{"formula": "rhombohedral Cr1 O2", "sg": "No. 160", "xc": "r2SCAN+rVV10", "lattice constant a [Å]": 2.609, "unit-cell parameter c [Å]": 14.45, "calculated density [g/cm³]": 4.913, "mean nearest-neighbour distance [Å]": 1.897, "mean nearest-neighbour (NN) distance of chromium for a coordination number of 6 [Å]": 1.897, "experiment": "Cr1 O2 (rutile, P42/mnm): density = 4.89 g/cm³ (X-ray density)"}
{"formula": "tetragonal Ge1 O6 Si1 Sr2", "sg": "No. 123", "case": "periodic 1/1 multilayer", "xc": "BEEF-vdW", "direction-averaged hole mass m_h (harmonic mean) [m_0]": 1.021, "median of the optical transition energies [eV]": 9.707}
{"formula": "M'-type GdTaO4", "xc": "r2SCAN", "maximum spin magnetic moment on a single atom [Bohr magnetons]": 6.751}
{"formula": "Br2 Cd1", "case": "nanosheet, bilayer, parallel stacking, Br above subsurface Br", "xc": "HSE06@PBE", "electron affinity χ [eV]": 3.8}
{"formula": "Gd2VAsO8", "sg": "I-4m2", "case": "1 + 1 superlattice", "xc": "r2SCAN", "enthalpy of formation [eV per atom]": -2.9}
{"formula": "Y4PdAuPb2", "sg": "P-1", "case": "2 + 2 superlattice", "xc": "PET-OMAD-S (machine-learned potential)", "polycrystalline shear modulus in the Voigt-Reuss-Hill approximation [GPa]": 28.84, "aggregate Young's modulus Y (VRH) [GPa]": 75.93, "Voigt-Reuss-Hill Poisson ratio ν_VRH": 0.316, "longitudinal sound speed in the polycrystalline material [km/s]": 3.486, "polycrystalline shear wave velocity [km/s]": 1.808, "Debye temperature from elastic wave velocities [K]": 205.3}
{"formula": "delafossite CuAlO2", "sg": "No. 166", "xc": "PBEsol", "V/N [Å^3/atom]": 10, "experiment": "volume = 10.04 Å³/atom (diffraction)"}
{"formula": "monoclinic Ag4 Ga1 In1", "sg": "No. 12", "case": "periodic 2/2 multilayer", "xc": "PBEsol", "compression modulus [GPa]": 99}